Computed values

formula, symmetry, system, functional, remark, result, measured
ordered Al1.5Ga0.5O3, #7, uniaxial [010] strain of -2%, DFT-PBEsol, -, "min. optical phonon freq. at Γ (imag. as negative) 166.8 cm^-1; one-third of the trace of the high-frequency dielectric tensor 3.721; n_avg (long-wavelength limit, mean over directions) 1.929", -
Ti2Ge, #194, -, DFT-PBEsol, -, volume per atom 15.2 Å^3/atom, -
NbFeIr6, P-6m2, -, DFT-HSE06, not the ground state, excess enthalpy over a mechanical mixture of P63/mmc NbIr3 and P63/mmc FeIr3 9.503 meV per atom; Hill-averaged Poisson ratio 0.271; vL (polycrystal) 5.504 km s⁻¹; shear sound speed (polycrystalline) 3.083 km s⁻¹; θD from elastic constants 421.4 K, -
HfTiAgCu, #99, -, DFT-r2SCAN, -, formation energy -0.09 eV per atom, -
W2TiMoSe8, #25, -, MS-B86bl, -, N(E) within ~0.4 eV of EF 0.321 states/eV per atom, -
ordered Mo0.5W0.5Te2, #187, "(1,1) superlattice", r2SCAN+rVV10+SOC, -, reciprocal of the direction-averaged inverse hole effective mass 0.394 m_e, -
TiTaCSi, #25, -, DFT-r2SCAN, -, volume per atom 13.9 Å^3/atom, -
Na2Al2S3Te, #5, -, DFT-PBEsol, -, average electron effective mass 0.27 m_e, -
HfAuCu4, #216, pressure: 8 GPa, DFT-HSE06, -, volume per atom 13.3 Å^3/atom, -
magnesium scandium selenide, #121, -, r2SCAN+D3(BJ)-ATM, -, formation energy -1.59 eV per atom, -
CaBeGe, F-43m, -, DFT-HSE06, -, theoretical band gap 1.10 eV, -
Mg4STe2Se, #6, -, TM, -, average electron effective mass 0.24 m_e, -
Ta2WIr, #225, -, DFT-HSE06, without LO-TO splitting, top zone-centre optical mode 195 cm^-1, -
Cd2GeSiAs4, #82, -, PET-OMAD-S (machine-learned potential), -, isotropic shear modulus μ (Hill approximation) 28.66 GPa; E_Hill 74.40 GPa; C11 90.04 GPa; C12 49.89 GPa; C13 48.29 GPa; C33 80.66 GPa, -
MgHg3ZnTe5, R3m, -1.2% uniaxial strain along [11-20], HISS, -, volume per atom 33.0 Å^3/atom, -
Pb2SnS3, #164, -, PET-OMAD-S (machine-learned potential), without LO-TO splitting, top zone-centre optical mode 218 cm^-1, -
AuAs, #139, -, optB88-vdW, -, volume per atom 20.7 Å^3/atom, -
MgHg2O3, Pmm2, -, DFT-PBEsol, -, compression modulus 94 GPa, -
Cs2AuBr, P4/mmm, on the lattice of Cs2AuCl, DFT (LDA), -, theoretical band gap 2.21 eV, -
Na2TlGaSe6, Cm, -, optB88-vdW, doubtful: the gap is so narrow that the bands may be crossed or inverted, theoretical smallest direct gap 0.087 eV, -
MgAgInSe3, #8, -, optB86b-vdW, doubtful: the gap is so narrow that the bands may be inverted, average electron effective mass 0.08 m_e, -
TiMo2N, #129, -, PET-OMAD-S (machine-learned potential), -, volume per atom 12.5 Å^3/atom, -
SiBiTe3, #162, -, HSE06+D3, -, theoretical band gap 1.31 eV, SiBiTe3 (R-3): band gap = 0.25 eV (infrared absorption edge)
ordered Cd0.75Zn0.25Te, #160, -, DFT-r2SCAN, -, ρ 5.649 g/cm^3; average distance from each atom to its closest neighbor 2.766 angstrom; unit-cell edge length a 4.553 angstrom; cell length c 44.86 angstrom; average distance from the Te site to its 4 nearest neighbors 2.795 angstrom, -
Mg2Pd, #164, -, MS1, -, formation energy -0.53 eV per atom, -
ZrCdIn2, P4/mmm, -, DFT-PBEsol, -, volume per atom 21.0 Å^3/atom, -
Ba2SrO3, #71, uniaxial [010] strain of +1.5%, DFT-r2SCAN, -, energy relative to the unstrained structure 1.538 meV per atom; σ_uniaxial (tensile > 0) 1.608 GPa, -
WRu2Ni, P4/mmm, -2% uniaxial strain along [001], DFT-PBEsol, -, volume per atom 13.1 Å^3/atom, -
Ca4BiSe2I, #139, -, DFT-r2SCAN, -, "one-third of the trace of the high-frequency dielectric tensor 6.332; n_avg (long-wavelength limit, mean over directions) 2.516", -
CaV2O5, Pmmn, -, DFT-PBEsol, -, net spin moment 0.00 Bohr magnetons per atom, -
Ba2TlTaO6, Fm-3m, on the lattice of Ra2TlTaO6, DFT-r2SCAN, -, average distance from each atom to its closest neighbor 2.226 angstrom; average distance from the Ba site to its 12 nearest neighbors 3.014 angstrom, -
Hf2RhAl3, #166, -, DFT (LDA), -, formation energy -0.68 eV per atom, -